GeSi5N8 in Pm, +3% biaxial strain in the (001) plane; GGA-PBEsol; calculated E_g^dir 3.748 eV
MnB4 in Immm, no spin; r²SCAN; volume per atom 7.3 A^3/atom; vs measured: MnB4 (C2/m): volume 7.33 Å³/atom (diffraction)
cubic perovskite KPbBr₃; DFT-LDA; C44 2.84 GPa; VRH Poisson's ratio 0.343
L12 Ni₃Fe, at 5 GPa; DFT-LDA; electronic density of states near the Fermi level (within about 0.2 eV) 0.812 states/eV per atom; Fermi velocity averaged over the Fermi surface 2.686 10⁵ m/s; spin polarisation of the electronic states near the Fermi level -60.44 %; highest spin magnetic moment among all atomic sites 2.731 μ_B; vs measured: Ni3Fe (Cu3Au type, Pm-3m) at ambient pressure: ordered moment 2.99 μB (for Fe, ordered state)